crystal, symmetry, case, measured, theory, theoretical band gap E_g [eV]
Ni6CuAgIn4, "I4/mmm, no. 139", lattice fixed to that of Ni6CuAgAl4, -, HSE, 0.0
half-Heusler TiNiPb, "F-43m, no. 216", -, -, SCAN+rVV10, 0.4
rock salt NbC, "Fm-3m, no. 225", sheared by +1.12% between the [110] and [001] axes, "unstrained NbC (Fm-3m): band gap = 0 eV (a metal, no gap)", HISS, 0.0
C13H11Br2N2Sb, "Cm, no. 8", "(001) biaxial strain, ε_∥ = +1.6%, ε_⊥ = 0", -, GW (G₀W₀@r2SCAN), 4.3
LuNi4Ga2Al, "R-3m, no. 166", under biaxial strain of -0.5% in the (10-10) plane, -, SG4, 0.0
MnZrO3, "R3c, no. 161", "(0001) biaxial strain, ε_∥ = +1.5%, ε_⊥ = 0", -, r²SCAN, 3.0
CuNbO3, "P2_1/c, no. 14", under biaxial strain of -2% in the (001) plane, unstrained CuNbO3 (C2/m): band gap = 2.0 eV, evGW@r2SCAN, 1.5
CSe2, "Pa-3, no. 205", -, -, GW (G₀W₀@PBE), 4.3